Computed values

crystal & symmetry & system & functional & remark & result & expt. \\
\hline
B2 IrAl & - & (110) facet & RPBE & - & energy of adsorption of CO (GGA-RPBE) -1.871 eV & - \\
rhombohedral Os3Te8 & R-3, rhombohedral & - & r2SCAN & - & net magnetic moment μ 0.00 μB per atom & - \\
triclinic NaTbSi2O6 & P-1, triclinic & (010) facet & r2SCAN & - & surface energy per unit area 1.25 J/m^2 & - \\
orthorhombic Sc6Ni2Ge & Immm, orthorhombic & (110) facet, spin-paired calculation & r2SCAN & - & WF 3.73 eV & - \\
CaPdAl & Pbcm & (100) surface & RPBE & - & adsorption energy of atomic oxygen at the GGA-RPBE level -1.16 eV & - \\
tetragonal Y4AsSe3 & I4/mmm, tetragonal & (001) facet & r2SCAN & on the YSe side of (001), next to Y & dissociative adsorption barrier of gas-phase H2 (r2SCAN) 0.75 eV; dissociation barrier of adsorbed H2 (r2SCAN) 0.89 eV; transition-state energy E_TS for dissociative adsorption of H2 (r²SCAN) 0.75 eV; r2SCAN dissociative adsorption energy of H2 (adjacent fragments) 0.00 eV & - \\
ZnInGaSe4 & I-4 & - & r2SCAN+rVV10 & - & average volume per atom 25.5 A^3/atom & - \\
Mg3MoO6 & R-3 & - & r2SCAN+U & - & crystal density 4.06 g/cc; signed distance to the hull of all other phases (positive above) 58 meV/atom & - \\
D024 HfPd3 & P63/mmc, hexagonal & - & r2SCAN & - & modulus of rigidity 90 GPa; Young's modulus 235 GPa & - \\
triclinic I3Br & P-1, triclinic & (112) facet & r2SCAN+rVV10 & - & surface energy per unit area 0.19 J/m^2 & - \\
SrCa(CO3)2 & Pmc21 & - & HSE06 & - & theoretical electronic band gap 6.35 eV & - \\
tetragonal AgInGeSe4 & I-4, tetragonal & - & HSE06 & - & formation energy -0.46 eV/atom & - \\
tetragonal Zr3GeO8 & I-42m, tetragonal & compare: mixture & RPBE & - & V_0 (RPBE) 11.50 A^3/atom; formation energy computed using the RPBE functional -2.767 eV/atom & volume = 10.91 Å³/atom (diffraction) \\
tetragonal Ni2TiO4 & P4322, tetragonal & - & r2SCAN & - & theoretical electronic band gap 1.18 eV & - \\
monoclinic Hf2Ti2C3 & C2/m, monoclinic & - & r2SCAN & - & net magnetic moment μ 0.00 μB per atom & - \\
hexagonal Zr6FeGa2 & P-62m, hexagonal & (11-21) facet & r2SCAN & - & surface energy per unit area 1.73 J/m^2 & - \\
tetragonal La5SnSe4 & I4/m, tetragonal & - & r2SCAN+rVV10 & - & average volume per atom 29.6 A^3/atom & - \\
cubic Nb3Te & Pm-3n, cubic & (211) facet & r2SCAN+rVV10 & - & surface energy per unit area 2.05 J/m^2 & - \\
orthorhombic Hf3Co2In3 & Cmcm, orthorhombic & - & r2SCAN & the magnetic order is undecided & highest magnetic moment on any atom 0.38 μ_B; μ_0M_s 0.00 T; Fermi-level spin polarization magnitude 0.00 %; energy by which FM order is favored over the best competing order -1 meV per magnetic atom & - \\
cubic Nb6PtCu & Pm-3, cubic & (100) facet & r2SCAN & - & surface energy per unit area 2.45 J/m^2 & - \\
tetragonal AgGaI4 & I-4, tetragonal & - & r2SCAN+rVV10 & - & crystal density 4.95 g/cc; signed distance to the hull of all other phases (positive above) -27 meV/atom; energy of cohesion 2.48 eV/atom & - \\
triclinic BaAg2CuV2O8 & P-1, triclinic & - & r2SCAN & - & net magnetic moment μ 0.00 μB per atom & - \\
orthorhombic FeN2 & Pnnm, orthorhombic & - & r2SCAN & - & K_0 204 GPa & bulk modulus = 344 GPa (powder X-ray diffraction in a diamond anvil cell) \\
orthorhombic YGe2 & Cmmm, orthorhombic & (131) facet & PBEsol & - & surface energy per unit area 0.86 J/m^2 & - \\